Calculated properties

Compound, Space group, System, Functional, Cell volume per atom [Å³ per atom], experiment
rhombohedral MgSnCSe, R3m, -, DFT-PBEsol, 21.6, -
hexagonal ordered YIn₀.₅Ga₀.₅S₃, P6̄m2, at 4.5 GPa, DFT (r2SCAN), 22.5, -
trigonal CdZn₂O₃, P3m1, -, DFT-PBEsol, 13.2, -
SnO2, P42/nmc, -, PET-OMat-S (machine-learned potential), 11.9, SnO2 (P42/mnm): volume = 11.91 Å³/atom (diffraction)
rhombohedral Zr₅Al₂C₃, R3̄m, -1.6% biaxial strain in the (11-20) plane, PET-MAD-S 1.6 (machine-learned potential), 16.2, -
trigonal AlTaC₂, P3m1, -, DFT-PBEsol, 11.8, -
rhombohedral Sc₆InN₇, R3̄m, +3% biaxial strain in the (0001) plane, DFT-PBEsol, 11.9, -
InN, -, at 3 GPa, DFT (r2SCAN), 15.3, InN (P63mc) at ambient pressure: volume = 15.39 Å³/atom (diffraction)
monoclinic ordered Ta₀.₂₅Nb₀.₇₅As₀.₅Sb₀.₅, Cm, -, DFT-PBEsol, 18.9, -
orthorhombic ordered Sn₀.₇₅Ge₀.₂₅O₂, Cmmm, -, PET-MAD-S 1.6 (machine-learned potential), 11.4, -
orthorhombic CsPbBr₃, -, +1% uniaxial strain along [100], DFT-PBEsol, 36.8, "unstrained CsPbBr3 (Pnma): volume = 39.66 Å³/atom (293 K, diffraction)"
rutile MgF2, P42/mnm, -, PET-MAD-S 1.6 (machine-learned potential), 10.8, volume = 10.73 Å³/atom (diffraction)